DFT results

monoclinic CaGe4O9 (space group #5), -1% isotropic strain within the (010) plane
functional: GW (G₀W₀@r2SCAN)
calculated lowest direct band-gap energy E_dir: 5.856 eV

monoclinic C3Cl3BrN2S3 (space group #11)
functional: HSE06+D3(BJ)
calculated lowest direct band-gap energy E_dir: 2.686 eV

SnF2O3S2 (space group P3121)
functional: r2SCAN+D3(BJ)
calculated lowest direct band-gap energy E_dir: 0.651 eV

Mg2Hg3ZnS6 (space group P3m1)
functional: r2SCAN0
calculated lowest direct band-gap energy E_dir: 2.359 eV

cubic NaCaSb (space group #216)
functional: MS2
calculated lowest direct band-gap energy E_dir: 2.132 eV

cubic Ba2TlSbO6 (space group #225)
functional: r2SCANh
calculated lowest direct band-gap energy E_dir: 1.032 eV

Tl3Ga3Se4Te2, 2D sheet
functional: PBE0@PBE
calculated lowest direct band-gap energy E_dir: 1.751 eV

C8H6O2 (space group P21/c)
functional: SOGGA11
calculated lowest direct band-gap energy E_dir: 2.935 eV

Bi2Se2Te (space group R3m), +3% biaxial strain in the (0001) plane
functional: evGW0@r2SCAN
calculated lowest direct band-gap energy E_dir: 0.520 eV
experimental value: unstrained Bi2Se2Te (alloy, R-3m): band gap 0.25 eV (ARPES at 10-80 K)

GaPO4 (space group P6222)
functional: GW (G₀W₀@HSE06)
calculated lowest direct band-gap energy E_dir: 8.546 eV
experimental value: GaPO4 (P3121): band gap 7.1 eV

rhombohedral ZnO (space group #160)
functional: PBEsol+D3
calculated lowest direct band-gap energy E_dir: 0.841 eV
experimental value: ZnO (adamantine, P63mc): band gap 3.3 eV (300 K)

Sr3SiO (space group Pnma)
functional: HSE06
calculated lowest direct band-gap energy E_dir: 0.841 eV
experimental value: optical gap 0.84 eV (from a Tauc plot for a direct gap, at room temperature, by diffuse reflectance, on a pressed powder)

trigonal TiSnPtSe6 (space group #149), under 2 GPa pressure
functional: B3LYP
remark: doubtful
calculated lowest direct band-gap energy E_dir: 1.091 eV

orthorhombic ordered In0.75Ga0.25P (space group #38), +0.75% isotropic strain within the (001) plane
functional: HSE06@PBE
calculated lowest direct band-gap energy E_dir: 1.232 eV
experimental value: In0.75Ga0.25P (P63mc): band gap 1.6 eV (nanostructure, 10 K, photoluminescence assigned to band-to-band emission)

rhombohedral YGaB2O6 (space group #148)
functional: LDA
calculated lowest direct band-gap energy E_dir: 5.159 eV

orthorhombic CsMg3CdP3 (space group #25), in the CsMg3CdAs3 lattice
functional: HSE06
calculated lowest direct band-gap energy E_dir: 2.082 eV

triclinic C18H10Cl2O2S2 (space group #2), under 8 GPa pressure
functional: HSE06+D3
calculated lowest direct band-gap energy E_dir: 1.748 eV
experimental value: C18H10Cl2O2S2 (P-1) at ambient pressure: optical gap 2.08 eV (295 K, optical spectroscopy)

monoclinic ZnSiPAs (space group #9)
functional: LDA
calculated lowest direct band-gap energy E_dir: 1.036 eV

SnHg3S4 (space group P-43m)
functional: HSE06
calculated lowest direct band-gap energy E_dir: 1.633 eV
directional harmonic mean hole mass ⟨1/m_h*⟩⁻¹: 0.916 m_e
stiffness matrix element C11: 62.07 GPa
stiffness matrix element C12: 47.63 GPa
stiffness matrix element C44: -1.67 GPa

rhombohedral Sb2Te3 (space group R-3m)
functional: HSE06+D3
calculated lowest direct band-gap energy E_dir: 0.381 eV

triclinic C28H12F4N4O2S2 (space group #2)
functional: rVV10
calculated lowest direct band-gap energy E_dir: 0.297 eV

triclinic C14H18Br2At2N2 (space group #2), under 4.5 GPa pressure
functional: HSE06
remark: doubtful: the cell isn't fully relaxed
calculated lowest direct band-gap energy E_dir: 3.213 eV
directional harmonic mean hole mass ⟨1/m_h*⟩⁻¹: 1.302 m_e

rhombohedral Ba2ZnTeO6 (space group #166)
functional: HSE06
calculated lowest direct band-gap energy E_dir: 4.049 eV

triclinic C18H8B2N4O4 (space group #2), under 1 GPa pressure
functional: LDA
calculated lowest direct band-gap energy E_dir: 0.757 eV